Calculations on cubic PdSi (P213) with LDA yield a volume per atom of 13.8 Å³ per atom. Experiment gives PdSi (Pnma) a volume of 14.51 Å³/atom (diffraction).